| compound | symmetry | experiment | theory | remark | highest-frequency Γ mode without LO–TO splitting [1/cm] |
|---|---|---|---|---|---|
| ZnBe3Te4 | #115 | - | DFT (r2SCAN) | without LO-TO splitting | 513 |
| CaMg2N2 | #164 | - | DFT (r2SCAN) | without LO-TO splitting | 514 |
| Be2Os(CN)6 | Immm | - | DFT (PBEsol) | without LO-TO splitting | 2226 |
| Na2Be4O5 | #8 | - | DFT (r2SCAN) | without LO-TO splitting | 1070 |
| GeSi2O6 | #5 | - | DFT (r2SCAN) | without LO-TO splitting | 1171 |
| CuBr | Fm-3m | CuBr (F-43m): highest zone-centre phonon = 138 cm⁻¹ (single crystal, 80 K, Raman) | r²SCAN+rVV10 | without LO-TO splitting | 52 |
| Ba2GeSe4 | #11 | - | r²SCAN+rVV10 | without LO-TO splitting | 291 |
| Li2HfN2 | P-3m1 | - | DFT (r2SCAN) | without LO-TO splitting | 657 |
| Ra3Ga3NbSi2O14 | #150 | - | DFT (r2SCAN) | without LO-TO splitting | 998 |
| Ba2TiO4 | #63 | - | DFT (r2SCAN) | without LO-TO splitting | 594 |
| MoO3·H2O | P21/c | - | r²SCAN+rVV10 | without LO-TO splitting | 3580 |
| BaMgH4 | #63 | - | r²SCAN+rVV10 | without LO-TO splitting | 1484 |
| Ca5Al2Sb6 | Pbam | - | DFT (r2SCAN) | without LO-TO splitting | 312 |
| LaSBr | #31 | - | DFT (PBE) | without LO-TO splitting | 251 |
| NaBe2(BO3)F2 | Cc | - | r²SCAN+rVV10 | without LO-TO splitting | 1423 |
| Pr6O7Se2 | #157 | - | DFT (r2SCAN) | without LO-TO splitting | 503 |